DFT results

Compound, Space group, Functional, Result, observed
YNbN2, P6_3/mmc, r2SCAN, density 7.16 g cm⁻³; cohesive energy 6.68 eV per atom, -
LiCuO, P6_3/mmc, r2SCAN, volume per atom 11.5 Å3/atom, LiCuO (I4/mmm): volume = 11.50 Å³/atom (diffraction)